DFT results

hexagonal WC [P6̄m2] by r²SCAN -> lattice constant a 2.912 Å, lattice constant c 2.836 Å [measured: a = 2.906, c = 2.839 Å (δ-WC, hexagonal, 298 K)]
NaCaB5O6(OH)6·5H2O [P-1] by r²SCAN+D4 -> volume 8.2 Å³ per atom [measured: volume 8.61 Å³/atom (diffraction)]
Os₄EuSb₁₂ [Im3̄] by HSEsol -> energy of formation -0.27 eV per atom
Ba3Tb2P4S16 [Pbcn] by vdW-DF3-opt2 -> lattice constant a 18.999 Å, lattice constant b 10.213 Å, lattice constant c 12.576 Å [measured: a = 19.113, b = 10.261, c = 12.616 Å (293 K, diffraction, on the paper's own axes)]
CuHo₂BaO₅ [Pnma] by r²SCAN+D4 -> energy of formation -3.08 eV per atom
spinel Ni₃S₄ by vdW-DF-cx -> energy of formation -0.47 eV per atom [measured: formation enthalpy -301.2 kJ/mol (298 K)]
α-MoSi₂ [I4/mmm] by vdW-DF-cx -> energy of formation -0.54 eV per atom [measured: formation enthalpy -0.4557 eV/atom (298 K)]
Ta₂NiBa₃O₉ [P3̄m1] by PBE0 -> lattice constant a 5.754 Å, lattice constant c 7.080 Å [measured: a = 5.755, c = 7.075 Å (diffraction)]
B1 CeS by SCAN -> volume 24.1 Å³ per atom [measured: volume 24.11 Å³/atom (diffraction)]
Mg7Si4O14(OH)2 [C2] by r²SCAN+rVV10 -> lattice constant a 10.162 Å, lattice constant b 11.569 Å, lattice constant c 5.656 Å, cell angle β 126.41 degrees
FePS₃ [C2/m] by BLYP (remark: it relaxed far from the starting structure) -> volume 36.4 Å³ per atom [measured: volume 19.73 Å³/atom (diffraction)]
CdI2-type SnSe₂ by PBE -> energy of formation -0.34 eV per atom [measured: formation enthalpy -120 kJ/mol (298 K, thermochemical tables)]
Cu₃BiS₃ [P2₁2₁2₁] by r²SCAN+D3 (remark: without LO-TO splitting) -> top optical phonon 361 cm⁻¹ [measured: Cu3BiS3 (P212121): highest zone-centre phonon 331 cm⁻¹ (film, Raman)]
BiCu3O2(SeO3)2Cl [Pmmn] by r²SCANh -> net moment 0.20 μB per atom
Heusler AlTiNi₂ by OFR2 -> energy of formation -0.63 eV per atom
beta-Ge₃N₄ [P6₃/m] by HSE06+D3 -> volume 12.1 Å³ per atom